{"formula": "hexagonal UCuSn", "sg": "P63/mmc", "xc": "CHGNet 0.3.0 (machine-learned potential)", "mean atomic volume [Å3/atom]": 19.9}
{"formula": "monoclinic indium arsenate (InAsO4)", "sg": "P21/c", "xc": "vdW-DF-cx", "remark": "doubtful: it includes the strain energy of another functional's geometry", "ΔHf [eV atom⁻¹]": -1.25, "measured": "InAsO4 (phase not stated): formation enthalpy = -233.8 kcal/mol (298 K)"}
{"formula": "monoclinic MnIn2S2Se2", "sg": "C2", "case": "120° spin spiral", "xc": "LDA", "maximum spin magnetic moment on a single atom [μB]": 4.321, "energy relative to the ferromagnetically initialized state [meV per Mn atom]": -20.22}
{"formula": "Zn8Se5STe2", "sg": "F222", "xc": "PBEsol", "mean atomic volume [Å3/atom]": 19.2}
{"formula": "CaBi2SnO6", "sg": "R3", "xc": "r2SCAN", "conduction-band effective mass [m_e]": 0.98}
{"formula": "LiCa2AgCl6", "sg": "R3", "case": "at 1 GPa", "xc": "PBEsol", "remark": "doubtful", "hole effective mass mh* harmonically averaged over directions [m_e]": 3.417}
{"formula": "monoclinic Ni3Ag6InSb", "sg": "Cm", "case": "+1% axial strain along [010] at fixed cross-section", "xc": "HSE06", "calculated band gap [eV]": 0.00}
{"formula": "monoclinic Pd8Al", "sg": "C2/m", "case": "using the Au8Al cell parameters", "xc": "PBEsol", "mean distance to the closest neighbouring atom [angstrom]": 2.816, "⟨dNN⟩ (Pd site, 12-fold coordination) [angstrom]": 2.892}
{"formula": "La2Co", "sg": "R-3m", "case": "on the lattice of La2Rh", "xc": "PBEsol+DMFT", "largest lasting magnetic moment of any d shell in the paramagnetic regime [μB]": 0.032, "largest instantaneous d-shell moment m_inst [μB]": 1.397, "quasiparticle mass enhancement factor m*/mb": 1.049}
{"formula": "orthorhombic cesium lead bromide", "xc": "HSE06", "calculated direct band gap [eV]": 3.898}
{"formula": "rhombohedral Be2Zn5S7", "sg": "R3m", "case": "+3% equibiaxial strain in (0001)", "xc": "PBEsol", "conduction-band effective mass [m_e]": 0.22}
{"formula": "rhombohedral ScGaB2O6", "sg": "R-3", "xc": "PBEsol", "calculated direct band gap [eV]": 4.613}
{"formula": "silver (Ag)", "case": "-0.75% equibiaxial strain in (110)", "xc": "r2SCAN", "mean atomic volume [Å3/atom]": 17.2, "measured": "unstrained Ag (Fm-3m): volume = 16.87 Å³/atom (diffraction)"}
{"formula": "tetragonal calcium peroxide (CaO2)", "sg": "I4/mmm", "case": "under 12 GPa", "xc": "LDA", "calculated band gap [eV]": 2.50}
{"formula": "KAlSeS", "sg": "P-1", "case": "P-1 order with 71% unlike pairs", "xc": "PET-OMAD-S (machine-learned potential)", "total energy with respect to the C2-ordered phase [meV per atom]": -0.749}
{"formula": "monoclinic CsKLaBiS4", "sg": "P2/m", "case": "using the CsKLaBiSe4 cell parameters", "xc": "r2SCAN", "remark": "doubtful", "conduction-band effective mass [m_e]": 0.40}
{"formula": "L12 VCo3", "case": "+2.4% equibiaxial strain in (001)", "xc": "HSE06", "density of states within about 0.2 eV of the Fermi energy [states/eV per atom]": 0.321, "⟨vF⟩ [10⁵ m/s]": 4.975}
{"formula": "triclinic PbCd3Se2S2", "sg": "P1", "case": "P1-ordered, unlike-pair fraction 68%", "xc": "r2SCAN", "hole effective mass mh* harmonically averaged over directions [m_e]": 0.814}
{"formula": "orthorhombic ZrSeTe", "sg": "I212121", "xc": "B1WC", "strong-absorption onset (α = 10 μm⁻¹) [eV]": 2.431, "reflectance at 589 nm [%]": 25.79, "n at 589 nm": 3.063, "k at 589 nm": 0.013, "n at 193 nm": 1.283, "k at 193 nm": 1.295}
{"formula": "tetragonal YHfCoGe2", "sg": "I-4m2", "xc": "MACE-MPA-0 (machine-learned potential)", "K0 [GPa]": 105}
{"formula": "rhombohedral cadmium metasilicate (CdSiO3)", "sg": "R-3", "xc": "GW (G0W0@r2SCAN)", "calculated direct band gap [eV]": 4.599, "measured": "CdSiO3 (P21/c): band gap = 5.1 eV (powder, 10 K, synchrotron UV-VUV luminescence excitation edge)"}
{"formula": "monoclinic C7H3F2N", "sg": "P21/m", "case": "under 2 GPa", "xc": "HSE06+D3(BJ)", "calculated direct band gap [eV]": 4.302}
{"formula": "monoclinic LuSc2InN4", "sg": "P2/m", "xc": "PBEsol", "⟨dNN⟩ (Lu site, 6-fold coordination) [angstrom]": 2.324}
{"formula": "Sn3Si2GeN8", "sg": "Cm", "case": "at 5 GPa", "xc": "MVS", "conduction-band effective mass [m_e]": 0.32}
{"formula": "monoclinic Al3Se2S", "sg": "C2/m", "case": "C2/m ordering", "xc": "PET-MAD-S 1.6 (machine-learned potential)", "K0 [GPa]": 66}
{"formula": "rhombohedral NiCo3Ge3Si", "sg": "R3", "xc": "HSE12s", "mean atomic volume [Å3/atom]": 11.5}
{"formula": "molybdenum trioxide-II", "sg": "P21/m", "case": "strained +4.5% in shear between [100] and [010]", "xc": "r2SCAN+rVV10", "remark": "doubtful: two programs disagree under rev-vdW-DF2", "conduction-band effective mass [m_e]": 1.08}
{"formula": "tetragonal ordered RbO4I0.5Br0.5", "sg": "I-4m2", "case": "under 10 GPa", "xc": "SG4", "calculated band gap [eV]": 2.36}
{"formula": "orthorhombic CaSn2Te3", "sg": "Immm", "xc": "WC", "remark": "doubtful: it includes the strain energy of another functional's geometry", "ΔHf [eV atom⁻¹]": -0.71}
{"formula": "hexagonal Hf4Ni3", "sg": "P6/mmm", "xc": "PBEsol", "ΔHf [eV atom⁻¹]": -0.29}
{"formula": "fergusonite LuNbO4", "sg": "C2/c", "case": "+1.5% biaxial strain in the (001) plane", "xc": "PBEsol", "unit cell dimension a [angstrom]": 7.045, "length of lattice vector b [angstrom]": 10.94, "c-axis lattice parameter [angstrom]": 5.031, "theoretical density [g/cm^3]": 7.752, "mean distance to the closest neighbouring atom [angstrom]": 1.935, "shortest Lu–neighbor distance in the first coordination shell [angstrom]": 2.271, "measured": "LuNbO4 (C2/c): a = 6.981, b = 10.827, c = 5.041 Å (single crystal, single-crystal X-ray diffraction, on the paper's own axes)"}
{"formula": "tetragonal Cs2RhCl5", "sg": "P4/mmm", "xc": "SevenNet-0 (machine-learned potential)", "ΔHf [eV atom⁻¹]": -1.45}